Simulation summary

Crystal & Symmetry & experimental value & Functional & Formation energy per atom [eV/atom] \\
\hline
Tl2Te3 & C2/c & formation enthalpy = -90.2 kJ/mol (at 298 K, by electromotive force measurements) & r2SCAN meta-GGA & -0.2 \\
Sc3GeTe2 & Fddd & - & r2SCAN meta-GGA & -1.3 \\
Ba2ZnTeO6 & Fm-3m & - & r2SCAN meta-GGA & -2.2 \\
NaTl-type LiCd & - & - & r2SCAN meta-GGA & -0.3 \\